Simulation summary

hybrid DFT (HSE06) run on L12 NiPt3 (remark: doubtful: the k-mesh, or the interpolation on it, may be too coarse) finished: largest local spin magnetic moment μ_spin = 1.420 Bohr magnetons
DFT-PBEsol run on BeTiCTe in R3m, #160, v_Te^× defect, 28 atoms/cell finished: mean outward displacement of first-shell atoms from the defect site = 0.127 Å, largest displacement of a host atom = 0.359 Å
DFT-PBE run on (100)-oriented Ca2Au2Pb surface in P4/mbm, #127, d_slab = 7.8 Å (remark: doubtful) finished: density of electronic states g(E) within roughly 0.2 eV on either side of the Fermi level = 0.593 states/eV per atom
DFT-PBE run on 2H-MoTe2 in P63/mmc, #194, isolated sheet, 3 ML finished: ionization potential = 4.78 eV [observed: MoTe2 (P63/mmc): ionisation energy 4.9 eV ((0001) face, photoemission)]
DFT (r2SCAN) run on (10-10)-oriented hcp Hf surface in P63/mmc, #194, d_slab = 11.0 Å (remark: doubtful: it includes the strain energy of another functional's geometry) finished: surface energy γ = 2.11 J/m^2
DFT-PBE run on (010)-oriented Ti2HfCN2 surface in Imm2, #44, d_slab = 8.7 Å finished: density of electronic states g(E) within roughly 0.2 eV on either side of the Fermi level = 0.285 states/eV per atom
DFT-PBEsol run on (111)-oriented PdAl2 surface in Fm-3m, #225, d_slab = 10.3 Å (remark: doubtful) finished: density of electronic states g(E) within roughly 0.2 eV on either side of the Fermi level = 0.476 states/eV per atom
r²SCAN+D3(BJ) run on SnCuO2 in P4mm, #99, isolated sheet, 1 monolayer (remark: doubtful) finished: work function Φ = 5.35 eV
DFT (LDA) run on Al2AsSb in R3m, Si substituting for Sb, 6.25% Si finished: calculated largest spacing between adjacent energy levels near the Fermi level = 0.583 eV, calculated energy of the lowest unoccupied state relative to the highest occupied state = 0.000 eV
BLYP run on ordered W0.5Mo0.5Se2 in Pmmn, #59, isolated sheet, 2 ML finished: ionization potential = 4.77 eV
DFT-PBEsol run on HfZrO4 in P21/m, (010) surface, 7.1 Å film finished: electron affinity χ = 2.36 eV
DFT (r2SCAN) run on anti-CdI2-type Ta2C, (0001) biaxial strain, ε∥ = -1.5% finished: density of electronic states g(E) within roughly 0.4 eV on either side of the Fermi level = 0.220 states/eV per atom
PET-OMat-S (machine-learned potential) run on PtCu4 in R-3m, #166 finished: lowest zone-center optical phonon frequency (negative if imaginary) = 54.40 1/cm
DFT (LDA) run on Ga3PAsSb in P3m1, #156 finished: calculated energy of the lowest unoccupied state relative to the highest occupied state = 0.000 eV
PW91 run on NaLi2H3 in P-3m1, #164, Ca_Na defect, 1 out of 9 (remark: doubtful: a missing or small moment may come from starting with too little spin, or none) finished: calculated largest spacing between adjacent energy levels near the Fermi level = 3.638 eV
MACE-MPA-0 (machine-learned potential) run on (001)-oriented ordered Sn0.5Ge0.5 surface in Pmma, #51, 18.5 Å film with H-terminated surfaces finished: γ (relative to bulk and molecular H2) = 0.707 J/m^2
PET-OMAD-S (machine-learned potential) run on Ca2GaSb in Amm2, #38 finished: bulk modulus = 41 GPa
optB88-vdW run on ordered Hf0.5Zr0.5Se2, isolated sheet finished: electron affinity χ = 5.31 eV
DFT-PBEsol run on C49 HfSi2 finished: cell parameter a = 3.652 Å, unit-cell parameter b = 14.37 Å, unit cell dimension c = 3.636 Å [observed: a = 3.672, b = 14.57, c = 3.641 Å (diffraction, on the paper's own axes)]
DFT-PBEsol run on (100)-oriented EuMnCoAs2 surface in I-4m2, #119, d_slab = 3.9 Å (remark: doubtful) finished: average nearest-neighbour interatomic distance = 2.444 Å, slab thickness between the outermost nuclei = 5.046 Å, shortest interatomic distance d_min = 2.278 Å
DFT (LDA) run on (110)-oriented TiNbRu2 surface in Fm-3m, #225, d_slab = 6.6 Å (remark: doubtful: it includes the strain energy of another functional's geometry) finished: surface energy γ = 2.56 J/m^2
DFT-PBEsol run on Pd3Ni in C2/c, #15 finished: V/N = 13.7 Å3/atom
PBE0 run on Ba2TiSnO6 in P4mm, #99 (remark: doubtful: it includes the strain energy of another functional's geometry) finished: E_mix (ref. BaTiO3 and BaSnO3, both R3m) = -4.827 meV atom⁻¹
DFT-PBE run on SnBiSbSe4, Cd_Bi defect in a sheet, 1 out of 4 (remark: doubtful: it includes the strain energy of another functional's geometry) finished: substitution energy = 0.40 eV
r²SCAN+D4 run on Hg2AsI in R3m, #160 finished: calculated VBM–CBM gap = 0.00 eV
DFT-PBE run on Ge2Si in I-4m2, (100) surface, 6.0 Å film, hydrogen-capped finished: calculated minimum direct band gap = 1.494 eV
DFT-PBE run on (11-20)-oriented ordered Cd0.5Hg0.5S surface in R3m, #160, d_slab = 4.2 Å finished: ionization potential = 5.80 eV
DFT (LDA) run on (101)-oriented tetragonal TiH2 surface, d_slab = 7.6 Å finished: work function Φ = 4.49 eV
DFT (r2SCAN) run on (111)-oriented L12 TiNi3 surface, d_slab = 4.1 Å finished: work function Φ = 4.73 eV
PET-MAD-S 1.6 (machine-learned potential) run on LiAgCl2 in R-3m, #166 finished: V/N = 19.3 Å3/atom
r²SCAN+SOC run on ordered Hf0.5Ti0.5Si in Pmn21, #31, Ge_Si defect (next to 3 Hf, 2 Si and 4 Ti), 1 out of 16 (remark: doubtful: it includes the strain energy of another functional's geometry) finished: substitution energy = 0.37 eV
DFT-PBE run on (110)-oriented MoSi2-type Hf2Cu surface in I4/mmm, #139, d_slab = 4.4 Å (remark: doubtful: it includes the strain energy of another functional's geometry) finished: surface energy γ = 1.91 J/m^2